ZrV2C2 (Immm)
functional: rVV10
cell volume per atom: 12.6 Å3/atom

Zr4AlCN4 (Imm2)
functional: GGA-PBEsol
cell volume per atom: 11.5 Å3/atom

CaGe2O5 (P-1), (001)-plane biaxial strain: -1.5%
functional: HSE
cell volume per atom: 11.2 Å3/atom
experiment: unstrained CaGe2O5 (P-1): volume 11.35 Å³/atom (diffraction)

Fe2PdNi5 (Pbam), (001)-plane biaxial strain: -1%
functional: EAM (force field)
cell volume per atom: 11.6 Å3/atom

C17H15NO4 (P1), at p = 6 GPa
functional: HSE06+D3
cell volume per atom: 7.6 Å3/atom
experiment: C17H15NO4 (P1) at ambient pressure: volume 10.02 Å³/atom (293 K, diffraction)

Ba4SiGe3 (Cm), +1.6% uniaxial strain along [010]
functional: GGA-PBEsol
cell volume per atom: 31.5 Å3/atom

Fe3Pd4 (R3)
functional: r²SCAN
cell volume per atom: 14.0 Å3/atom

MgLaZn2In (F222), F222-type ordering
functional: GGA-PBEsol
cell volume per atom: 21.9 Å3/atom

CO2 (carbon dioxide) (Pbcn), at p = 1 GPa
functional: DFT-LDA
cell volume per atom: 11.2 Å3/atom
experiment: CO2 (Pa-3) at ambient pressure: volume 14.82 Å³/atom (150 K, diffraction)

Cd3Be2Se4Te (Imm2)
functional: TM
cell volume per atom: 23.8 Å3/atom

C12H12Cl4CuN2 (P-1)
functional: HSE06+D3(BJ)
cell volume per atom: 11.3 Å3/atom
experiment: volume 11.58 Å³/atom (273 K, diffraction)

Ba2IrPtIn4 (Amm2)
functional: GGA-PBEsol
cell volume per atom: 25.4 Å3/atom

ordered RbTe0.75Se0.25 (Pm)
functional: PET-OMat-S (machine-learned potential)
cell volume per atom: 40.6 Å3/atom

ordered NbSn1.5Ge0.5 (Fdd2), uniaxially strained by +2.4% along [001]
functional: GGA-PBEsol
cell volume per atom: 21.0 Å3/atom

Sr2Cu3O5 (Cmmm), (010)-plane biaxial strain: -2%
functional: HSE
cell volume per atom: 13.3 Å3/atom

A15 Nb3Si (Pm-3n)
functional: DFT-LDA
cell volume per atom: 15.9 Å3/atom
experiment: Nb3Si (Pm-3m): volume 18.79 Å³/atom (diffraction)

Ti4AgAl5 (P4/mmm)
functional: GGA-PBEsol
cell volume per atom: 15.8 Å3/atom

HfZr2SiC4 (P3m1)
functional: PET-OMAD-S (machine-learned potential)
cell volume per atom: 14.5 Å3/atom

ordered ScAs0.5Sb0.5 (P6_3/mmc)
functional: GGA-PBEsol
cell volume per atom: 22.3 Å3/atom

PdCoNiAuIn6 (Pm), (001)-plane biaxial strain: +1.5%
functional: r²SCAN
cell volume per atom: 19.6 Å3/atom

YRh2InGe (P4/nmm)
functional: r²SCAN
cell volume per atom: 18.9 Å3/atom

CrB-type niobium monoboride (Cmcm), (010)-plane biaxial strain: +2%
functional: GGA-PBEsol
cell volume per atom: 11.6 Å3/atom
experiment: unstrained NbB (Cmcm): volume 11.39 Å³/atom (diffraction)

HgF (mercurous fluoride) (I4/mmm), at p = 0.5 GPa
functional: r2SCAN+D3(BJ)
cell volume per atom: 17.8 Å3/atom
experiment: HgF (I4/mmm) at ambient pressure: volume 18.25 Å³/atom (diffraction)

RuAg3Co2 (P3m1)
functional: r²SCAN
cell volume per atom: 14.7 Å3/atom

MnPd2PtNi4 (P4/mmm)
functional: HSE
cell volume per atom: 13.6 Å3/atom

La2Mo2C3 (C2/m), (100)-plane biaxial strain: +1.5%
functional: GGA-PBEsol
cell volume per atom: 16.3 Å3/atom

BaLaTi2O6 (P4/mmm), at p = 15 GPa
functional: r²SCAN
cell volume per atom: 11.7 Å3/atom

PtCu3Al6 (P3m1), (0001)-plane biaxial strain: +1.2%
functional: PET-OMat-S (machine-learned potential)
cell volume per atom: 15.6 Å3/atom

HfMo3C2N2 (R-3m)
functional: HISS
remark: doubtful: it relaxed to a cell whose proportions differ from the given one's by over 8%
cell volume per atom: 10.4 Å3/atom

CsZnH3 (Pm-3m)
functional: GGA-PBEsol
cell volume per atom: 13.0 Å3/atom

TiSe (Pnma), -3.6% biaxial strain in the (001) plane
functional: GAM
cell volume per atom: 17.0 Å3/atom
experiment: unstrained TiSe (Pnma): volume 17.56 Å³/atom (diffraction)

AgZnInTe3 (Cm)
functional: MACE-MPA-0 (machine-learned potential)
cell volume per atom: 33.2 Å3/atom